First-principles data

Pb₂Cu(PO₄)₂ (space group C2/m) | HSE06 hybrid DFT | theoretical E_gap: 4.02 eV
K₂BiAlTe₄ (space group I-42m) | HSE06 hybrid DFT | theoretical E_gap: 1.14 eV
Ni₅InSb (space group P4/mmm) | HSE06 hybrid DFT | theoretical E_gap: 0.00 eV
CaMgAuZn (space group F-43m) | r2SCAN meta-GGA | theoretical E_gap: 0.00 eV
C₁₆H₁₅N (space group P2₁) | HSE06 hybrid DFT | theoretical E_gap: 3.38 eV
CaAl₂C₂ (space group P-3m1) | HSE06 hybrid DFT | theoretical E_gap: 1.59 eV
CuAl₅Te₈ (space group F-43m) | HSE06 hybrid DFT | theoretical E_gap: 0.81 eV
RbKZnH₄ (space group Cmcm) | r2SCAN meta-GGA | theoretical E_gap: 3.68 eV
C₁₈H₁₃Br₂Cl (space group C2) | r²SCAN+rVV10 | theoretical E_gap: 2.96 eV
Rb₃PuO₄ (space group P2/c) | r²SCAN+U | theoretical E_gap: 1.41 eV
Mg₃Ni₂Ge₂ (space group Pbcm) | r2SCAN meta-GGA | theoretical E_gap: 0.00 eV
Na₃LiBe₂H₈ (space group P-3m1) | HSE06 hybrid DFT | theoretical E_gap: 5.82 eV
Dy₅V₂O₁₂ (space group P-1) | HSE06 hybrid DFT (remark: 4f levels left out) | theoretical E_gap: 1.77 eV
Tl₅FeCl₈ (space group F-43m) | HSE06 hybrid DFT | theoretical E_gap: 2.23 eV
Cs₂LiIrH₆ (space group P-3m1) | r2SCAN meta-GGA | theoretical E_gap: 3.50 eV
Cu2GaTe2Se (space group Cc) | HSE06 hybrid DFT | theoretical E_gap: 0.00 eV
Li₂SrPuBr₈ (space group P-1) | HSE06 hybrid DFT | theoretical E_gap: 1.95 eV
Cd(BF₄)I (space group C2/m) | HSE06 hybrid DFT | theoretical E_gap: 4.13 eV
Mg₂Ga (space group Pnma) | r2SCAN meta-GGA | theoretical E_gap: 0.00 eV
Fr₂NaEuCl₆ (space group Fm-3m) | r²SCAN+rVV10 | theoretical E_gap: 0.40 eV
silver arsenate (space group C2/c) | HSE06 hybrid DFT | theoretical E_gap: 1.30 eV [lab value: Ag3AsO4 (P-43n): band gap = 1.6 eV (powder)]
MgCrSF5 (space group P1) | r²SCAN+U | theoretical E_gap: 1.38 eV
Mo₂RuB₂ (space group Pnnm) | r2SCAN meta-GGA | theoretical E_gap: 0.00 eV
Sc₂GaS₄ (space group Fd-3m) | HSE06 hybrid DFT | theoretical E_gap: 0.00 eV